Simulation summary

At the DFT-LDA level, Mg₂PdZn (P4/mmm, No. 123) (remark: doubtful) shows an average Fermi velocity of 9.730 10⁵ m/s.
According to DFT-LDA, Al₂PAs (R3m, No. 160) ((0001)-plane biaxial strain: +1.5%) has a cell volume per atom of 21.6 Å^3/atom.
According to SCAN, KGaSiO4 (P63) has an effective mass of electrons of 0.48 m₀.
According to MACE-MPA-0 (machine-learned potential), La₃Si₂N₃O₄ (Immm, No. 71) ((001)-plane biaxial strain: +1.5%) has a cell volume per atom of 12.3 Å^3/atom.
According to vdW-DF-cx, ReSSe (R3m, No. 160) has a theoretical electronic band gap of 0.00 eV. As measured, ReSSe (alloy, P-1) has an optical gap of 1.39 eV (exciton peak in optical absorption).
According to rSCAN, rutile germania (P4₂/mnm, No. 136) (remark: doubtful: it includes the strain energy of another functional's geometry) has an energy difference ΔE with respect to the Pbcn phase of -35.96 meV atom⁻¹.
According to DFT (PBEsol), W₂Ni (Fm3̄m, No. 225) (remark: without LO-TO splitting) has a highest Γ-point phonon frequency of 187 cm-1.
According to DFT-LDA, CuBSe₂ (P3m1, No. 156) has a D(E) averaged from about 0.2 eV below to about 0.2 eV above EF of 0.264 states/eV per atom and an average Fermi velocity of 3.590 10⁵ m/s.
According to DFT-LDA, WMoSe₂Te₂ (P3m1, No. 156) (at p = 4.5 GPa) has a cell volume per atom of 20.0 Å^3/atom.
According to DFT (PBEsol), ZrSi (zirconium monosilicide) (Cmmm, No. 65) has a D(E) averaged from about 0.2 eV below to about 0.2 eV above EF of 0.461 states/eV per atom and an energy difference ΔE with respect to the Pnma phase of 383.6 meV atom⁻¹.
At the DFT-LDA level, Pb₅S₃Te₂ (I4/mmm, No. 139) shows an a-axis length of 4.318 Å, a lattice parameter c of 30.25 Å, a mass density of 8.170 g/cm3, a mean NN distance of 2.925 Å, a shortest Te nearest-neighbour distance of 3.066 Å and a longest Te bond length in the first coordination shell of 3.254 Å.
According to PET-OMat-S (machine-learned potential), GaAlO₃ (R3c, No. 161) ((0001)-plane biaxial strain: -1.2%) has a cell volume per atom of 9.2 Å^3/atom.